Simulation summary

Ag5HgVO6 (P-31c) / r2SCAN meta-GGA / largest local magnetic moment (spin contribution): 0.000 μB
Tl4CoO3 (C2/c, No. 15) / r2SCAN meta-GGA / largest local magnetic moment (spin contribution): 2.500 μB
CrFeCl3Br3 (R3, No. 146) / r²SCAN+rVV10 / largest local magnetic moment (spin contribution): 3.920 μB
Pb2NiMoO6 (Fm-3m, No. 225) / LDA+U / largest local magnetic moment (spin contribution): 1.760 μB
La2MnSiO6 (P-1, No. 2) / HSEsol (remark: not the ground state) / largest local magnetic moment (spin contribution): 4.187 μB
Mn2Cu3In (Cmc21) / GGA-PBE / largest local magnetic moment (spin contribution): 3.790 μB
MnNiB3O7 (Cmme, No. 67) / r2SCAN meta-GGA / largest local magnetic moment (spin contribution): 4.630 μB
Pt5NiSn5 (P21/m, No. 11) / GGA-PBE / largest local magnetic moment (spin contribution): 0.000 μB
MnSbS2Br (C2/m), spins ferromagnetic / GGA-PBE / largest local magnetic moment (spin contribution): 4.225 μB
tetragonal PbVO3, (110) plane strained biaxially by +1.6% / r²SCAN+rVV10 / largest local magnetic moment (spin contribution): 1.011 μB
Gd5Co6In11 (Cmmm) / PBE+U / largest local magnetic moment (spin contribution): 6.970 μB
lithium cobalt(II) phosphate (Pnma, No. 62) / DFT-LDA / largest local magnetic moment (spin contribution): 2.560 μB [observed: ordered moment = 3.54 μB (for Co, at a low temperature, by neutron diffraction, on a single crystal)]
chromium orthoniobate (I-4m2, No. 119), +1% (110) biaxial strain, out-of-plane dimension fixed / GGA-PBEsol (remark: doubtful: differences from other cells or methods may come from unequal k-meshes, smearings or other settings) / largest local magnetic moment (spin contribution): 2.345 μB
Ba2MnCu2O5 (Cmmm, No. 65) / r2SCAN meta-GGA / largest local magnetic moment (spin contribution): 4.160 μB
CoTiF6 (Fm-3m, No. 225), -4.5% (001) biaxial strain, out-of-plane dimension fixed / HSE06 hybrid DFT (remark: not the ground state) / largest local magnetic moment (spin contribution): 2.570 μB
GeCrTe3, sheet / HSE06 hybrid DFT / largest local magnetic moment (spin contribution): 3.442 μB
PbMnCl2I2, sheet / r2SCAN meta-GGA / largest local magnetic moment (spin contribution): 4.414 μB